{"formula": "PbY₂S₄", "sg": "#63", "xc": "r²SCAN", "volume [Å3/atom]": 24.9}
{"formula": "molybdenum(VI) oxide (MoO₃)", "sg": "#7", "observed": "MoO3 (Pnma): volume 12.69 Å³/atom (diffraction)", "xc": "r²SCAN+U", "volume [Å3/atom]": 14.6}